{"formula": "Sc2AgCu", "sg": "P4mm", "xc": "PBE", "theoretical Eg [eV]": 0.00}
{"formula": "Cd3B2Pb3C2", "sg": "P-6m2", "case": "at 16 GPa", "xc": "PBE", "a-axis length [Å]": 3.785, "unit cell dimension c [Å]": 13.69, "volumetric mass density [g/cm3]": 9.821, "mean NN distance [Å]": 2.295, "shortest Pb–X distance (X in the first shell) [Å]": 2.186, "maximum first-shell Pb–neighbour separation r_max [Å]": 2.457}
{"formula": "trigonal PbSiGe₂", "sg": "P3m1", "case": "uniaxially strained by -1.6% along [11̄00]", "xc": "MACE-MPA-0 (machine-learned potential)", "energy difference ΔE with respect to the unstrained lattice [meV atom⁻¹]": 1.237, "uniaxial tensile stress (negative in compression) [GPa]": -0.931}
{"formula": "CuPt-ordered In₀.₅Ga₀.₅Sb", "sg": "R3m", "xc": "MACE-MPA-0 (machine-learned potential)", "Voigt–Reuss–Hill shear modulus [GPa]": 20.96, "VRH Young's modulus [GPa]": 54.37, "c11 [GPa]": 78.11, "c12 [GPa]": 30.05, "c13 [GPa]": 24.81, "c33 [GPa]": 86.10}
{"formula": "trigonal TiSiC₂", "sg": "P3m1", "case": "with the lattice vectors of HfSiC₂", "xc": "HSEsol", "theoretical Eg [eV]": 1.24}
{"formula": "alpha-Bi₂SeO₅", "xc": "r2SCAN+D3(BJ)", "a-axis length [Å]": 11.33, "cell length b [Å]": 16.28, "unit cell dimension c [Å]": 5.482, "volumetric mass density [g/cm3]": 7.579, "mean NN distance [Å]": 1.935, "shortest O–X distance (X in the first shell) [Å]": 1.701, "measured": "a = 11.425, b = 16.244, c = 5.487 Å (293 K, diffraction, on the paper's own axes)"}
{"formula": "AgC₁₂ (silver carbide)", "case": "isolated sheet", "xc": "PBEsol", "mean NN distance [Å]": 1.561, "out-of-plane distance between the outermost atoms [Å]": 5.908, "a-axis length [Å]": 4.255, "⟨d⟩ from the Ag site to its 12 NNs [Å]": 3.277}
{"formula": "orthorhombic ordered In₀.₇₅Ga₀.₂₅P", "sg": "Pmmm", "xc": "PBEsol", "volumetric mass density [g/cm3]": 5.604, "mean NN distance [Å]": 2.701, "a-axis length [Å]": 3.787, "cell length b [Å]": 3.805, "unit cell dimension c [Å]": 11.07, "⟨d⟩ from the Ga site to its 8 NNs [Å]": 2.632}
{"formula": "1T-HfSe2", "sg": "P-3m1", "case": "-0.5% biaxial strain in the (0001) plane", "xc": "PBE+D3(BJ)", "remark": "doubtful: the gap is so narrow that the bands may be inverted", "hole effective mass mh* harmonically averaged over directions [m₀]": 0.265}
{"formula": "body-centered tetragonal Sn", "sg": "I4/mmm", "xc": "PBEsol", "θD from the mean sound velocity [K]": 149.6, "measured": "Sn (I41/amd): Debye temperature = 200 K (compiled low-temperature limit)"}
{"formula": "tetragonal Al₄PAs₂Sb", "sg": "I4̄2m", "xc": "PET-OMAD-S (machine-learned potential)", "remark": "without LO-TO splitting", "highest optical phonon frequency at Γ [1/cm]": 404}
{"formula": "hexagonal Pt₅B₄ (platinum boride)", "sg": "P6₃/mmc", "case": "with the lattice vectors of Rh₅B₄", "xc": "PBEsol", "mean NN distance [Å]": 2.103, "Pt-site bond distance averaged over the first neighbor shell [Å]": 2.171}
{"formula": "Ba5CoCr4O14", "sg": "P-3m1", "xc": "PBE+U", "E_f [eV per atom]": -2.55}
{"formula": "rhombohedral Sn₂AsI", "sg": "R3̄m", "case": "at 1.5 GPa", "xc": "PBE", "remark": "doubtful", "DOS near EF (about ±0.2 eV) [states/eV per atom]": 0.132}
{"formula": "Pb2HfTiO6", "sg": "P4mm", "case": "+2% biaxial strain in the (001) plane", "xc": "PBE", "remark": "doubtful", "electron effective mass m* [m₀]": 1.08}
{"formula": "monoclinic Ta₃Hf₂C₅ (tantalum hafnium carbide)", "sg": "C2/m", "case": "with the lattice vectors of Ta₃Ti₂C₅", "xc": "PBEsol", "DOS near EF (about ±0.2 eV) [states/eV per atom]": 0.254}
{"formula": "LuPdIn", "sg": "P-62m", "case": "+2% biaxial strain in the (0001) plane, other dimensions held", "xc": "PBEsol", "theoretical Eg [eV]": 0.00}
{"formula": "TaVF", "sg": "Cm", "case": "+3% biaxial strain in the (001) plane", "xc": "LDA", "atomic volume [Å³/atom]": 13.4}
{"formula": "rhombohedral NaInS₂ (sodium indium sulfide)", "sg": "R3̄m", "xc": "HSE06", "theoretical Eg [eV]": 2.78, "measured": "band gap = 2.3 eV"}
{"formula": "tetragonal Pb₂HfSnO₆ (lead hafnium tin oxide)", "sg": "P4/mmm", "xc": "r2SCANh", "theoretical minimum direct band gap [eV]": 3.653}
{"formula": "monoclinic GaAl₅P₆ (gallium aluminum phosphide)", "sg": "Cm", "xc": "LDA", "hole effective mass mh* harmonically averaged over directions [m₀]": 0.308}
{"formula": "CdP₂SnS₆", "case": "isolated sheet", "xc": "PBEsol", "remark": "doubtful", "electron affinity [eV]": 3.84}
{"formula": "trigonal YLuO₃ (yttrium lutetium oxide)", "sg": "P3m1", "xc": "PBE", "electron effective mass m* [m₀]": 0.46}
{"formula": "orthorhombic ordered Hf₀.₂₅Zr₀.₇₅O₂", "sg": "Cmmm", "xc": "r2SCAN+D3(BJ)", "energy difference ΔE with respect to the Immm ordered configuration [meV atom⁻¹]": -0.022}
{"formula": "monoclinic Al₃NPSb", "sg": "Cm", "case": "under uniaxial strain of +1.5% in the [100] direction, other dimensions fixed", "xc": "r2SCAN", "mean NN distance [Å]": 2.128, "shortest P–X distance (X in the first shell) [Å]": 2.359, "maximum first-shell P–neighbour separation r_max [Å]": 2.433}
{"formula": "MgZnO2", "sg": "P3m1", "case": "-1.5% biaxial strain in the (0001) plane", "xc": "PBEsol", "energy difference ΔE with respect to the unstrained lattice [meV atom⁻¹]": 3.612, "average in-plane stress (σxx + σyy)/2 (tensile > 0) [GPa]": -3.173}
{"formula": "trigonal Fe₃Co₂Ni intermetallic", "sg": "P3̄m1", "xc": "PBE", "atomic volume [Å³/atom]": 11.6}
{"formula": "trigonal Cd₃SeTe₂", "sg": "P3m1", "case": "uniaxially strained by +0.5% along [11̄00]", "xc": "PBE", "theoretical Eg [eV]": 0.23}
{"formula": "rhombohedral NaSr₃BiO₆ (sodium strontium bismuth oxide)", "sg": "R3̄c", "case": "under uniaxial strain of +2.4% in the [11̄00] direction, other dimensions fixed", "xc": "PBE0@PBE", "theoretical minimum direct band gap [eV]": 4.100}
{"formula": "orthorhombic CaSn intermetallic", "sg": "Cmcm", "xc": "PBEsol", "remark": "doubtful", "⟨vF⟩ [10⁵ m/s]": 3.862}
{"formula": "Al2TaPO8", "sg": "P2", "xc": "PET-OMAD-S (machine-learned potential)", "Voigt–Reuss–Hill shear modulus [GPa]": 112.3, "VRH Young's modulus [GPa]": 290.8, "Hill-averaged Poisson ratio": 0.295, "polycrystalline longitudinal sound velocity [km s⁻¹]": 8.005, "S-wave velocity of the polycrystalline material [km s⁻¹]": 4.318, "θD from the mean sound velocity [K]": 688.6}
{"formula": "Sn3MgO4", "case": "sheet, +1.5% biaxial strain in its plane", "xc": "PBEsol", "remark": "doubtful", "electron affinity [eV]": 2.21}